{"compound": "Ge5Si9", "space_group": "R3m", "system": "+0.75% uniaxial strain along [0001]", "method": "DFT (PBE)", "lattice constant a [Å]": 3.927, "length of lattice vector c [Å]": 67.91, "density [g/cm³]": 3.383, "mean nearest-neighbor separation [Å]": 2.400, "shortest Si–neighbor distance in the first coordination shell [Å]": 2.375, "distance from silicon to the furthest atom in its first coordination sphere [Å]": 2.440}
{"compound": "MoS₄Ti", "space_group": "P6̄m2", "method": "PBE+D3(BJ)", "lattice constant a [Å]": 3.219, "length of lattice vector c [Å]": 11.85, "density [g/cm³]": 4.248, "mean nearest-neighbor separation [Å]": 2.410, "shortest Ti–neighbor distance in the first coordination shell [Å]": 2.406, "distance from titanium to the furthest atom in its first coordination sphere [Å]": 2.406}
{"compound": "MnP-type iron arsenide", "system": "(001)-plane biaxial strain: +1.5%", "method": "DFT (PBEsol)", "lattice constant a [Å]": 5.464, "lattice constant b [Å]": 3.267, "length of lattice vector c [Å]": 5.890, "density [g/cm³]": 8.260, "mean nearest-neighbor separation [Å]": 2.314, "shortest Fe–neighbor distance in the first coordination shell [Å]": 2.314, "expt.": "FeAs (orthorhombic MnP-type, Pnma): a = 5.439, b = 3.373, c = 6.026 Å (300 K, powder XRD, on the paper's own axes); unstrained FeAs (Pnma): density 7.83 g/cm³ (298 K)"}
{"compound": "Ti2Ga", "space_group": "P63/mmc", "system": "at 5 GPa", "method": "DFT-LDA", "lattice constant a [Å]": 4.385, "length of lattice vector c [Å]": 5.242, "density [g/cm³]": 6.295, "mean nearest-neighbor separation [Å]": 2.561, "shortest Ga–neighbor distance in the first coordination shell [Å]": 2.532, "distance from gallium to the furthest atom in its first coordination sphere [Å]": 2.851, "expt.": "Ti2Ga (NiAs type, P63/mmc) at ambient pressure: a = 4.51 Å"}